First-principles data

formula & symmetry & theory & volume [Å³ per atom] & observed \\
\hline
O6 Sr2 Ti1 Zr1 & #225 & PET-MAD-S 1.6+D3(BJ) (machine-learned potential) & 12.9 & - \\
Al3 Cd1 Ga1 O8 Zn1 & #2 & MACE-MPA-0 (machine-learned potential) & 10.6 & - \\
Hg4ZnTe5 & Imm2 & Stillinger-Weber (force field) & 32.6 & - \\
Cl2 I1 Tl3 & #187 & PBE & 37.6 & - \\
Co1 Nb1 O4 & #12 & PET-MAD-S 1.6 (machine-learned potential) & 11.7 & volume = 11.76 Å³/atom (diffraction) \\
zircon-type LuVO4 & #141 & PET-OMat-S (machine-learned potential) & 13.1 & volume = 12.80 Å³/atom (298 K, diffraction) \\
hexagonal RhB & - & MACE-MPA-0 (machine-learned potential) & 10.2 & - \\
BeZn2S2Te & Imm2 & PET-OMat-S (machine-learned potential) & 21.0 & - \\
alpha-HGaO2 & #62 & PBEsol & 8.1 & volume = 8.21 Å³/atom (303 K, diffraction) \\
Al1 Co2 Cu2 & #139 & PET-OMat-S (machine-learned potential) & 11.5 & - \\
AlHf2NbO8 & I-4 & PBEsol & 10.3 & - \\
H2 Sr1 & #225 & r2SCAN+D4 & 16.5 & H2 Sr1 (Pnma): volume = 14.93 Å³/atom (293 K, diffraction) \\